First-principles data

compound  space group  system  theory  mean atomic volume [Å^3/atom]  measured
Sn₃Zn₃Pt₁₀  Amm2, No. 38  +1.2% equibiaxial strain in (100)  PBEsol  15.8  -
ZrSiS (zirconium silicon sulfide)  P4/nmm, No. 129  -  MACE-MPA-0+D3(BJ) (machine-learned potential)  16.3  volume = 16.86 Å³/atom (diffraction)
ordered InP₀.₅As₀.₅  R3m, No. 160  -  GFN1-xTB (tight binding)  27.2  -
Ba₂InNbO₆ (barium indium niobate)  P4/mmm, No. 123  -  PBE  14.9  -
AuAlSb4O12  P2/m  +1.6% biaxial strain in the (010) plane  PBE  12.7  -
Au₃AgC₈  Amm2, No. 38  -  rev-vdW-DF2  12.8  -
ordered Ga₀.₂Al₀.₈P₀.₄Sb₀.₆  R3m, No. 160  -2.25% equibiaxial strain in (101̄0)  PET-MAD-S 1.6 (machine-learned potential)  24.8  -
ordered MnHf₀.₅Ti₀.₅O₃  R3, No. 146  +0.5% equibiaxial strain in (0001)  SevenNet-l3i5 (machine-learned potential)  11.8  -